With BEEF-vdW, we obtain for W2Mo2GeSi7 (P4mm) a density of states within about 0.4 eV of the Fermi level of 0.139 states/eV per atom.

Calculations on rhombohedral BiBr$_{6}$Fr (#148) with DFT (PBEsol) yield a volume of 35.3 Å³ per atom.

With DFT-LDA, we obtain for tetragonal SSc$_{2}$ (#129) a formation energy of -1.40 eV per atom.

Calculations on CuPtNd2 (Amm2) with r²SCAN+SOC yield a density of states within about 0.2 eV of the Fermi level of 1.450 states/eV per atom, a largest spin moment on one atom of 2.991 μB and a largest orbital moment on one atom, in size of 0.652 μB.

With DFT-LDA, we obtain for monoclinic ordered HfPtZn$_{0.5}$Hg$_{0.5}$ (#12) a volume of 16.9 Å³ per atom.

With r2SCAN meta-GGA, we obtain for monoclinic RhV (#10) a volume of 13.4 Å³ per atom. In the lab, RhV (P4/mmm) shows a volume of 13.58 Å³/atom (diffraction).

Calculations on Cs4ZnSb2 (R-3m) with DFT (PBEsol) (remark: without LO-TO splitting) yield a highest zone-center phonon of 276 cm⁻¹.

Calculations on CoTiNi2N (P4/mmm) with DFT (PBEsol) (remark: doubtful) yield a density of 7.481 g/cm³, a mean distance to the nearest neighbour of 2.027 Å, a lattice constant a of 3.771 Å, a lattice constant c of 3.718 Å and a mean distance from the Ti site to its 12 nearest neighbours of 2.654 Å.

Calculations on Ga4In2N2SbAs3 (P1) with HSE06 hybrid DFT yield a calculated band gap of 0.00 eV.

Calculations on InAlS3 (R3m) (+0.75% biaxial strain in the (0001) plane) with PET-OMat-S+D3(BJ) (machine-learned potential) yield a volume of 21.7 Å³ per atom.

Calculations on triclinic Cu$_{2}$InS$_{3}$ScTe (#1) with PET-OMat-S (machine-learned potential) (remark: doubtful: the cell and its end members may not have kept one structure) yield an energy of mixing from Cu2In2S3Te and Cu2Sc2S3Te in the C2 structure of 31.88 meV/atom.

With HSE06 hybrid DFT, we obtain for orthorhombic Pt$_{2}$ScSrZn (#22) a calculated band gap of 0.00 eV.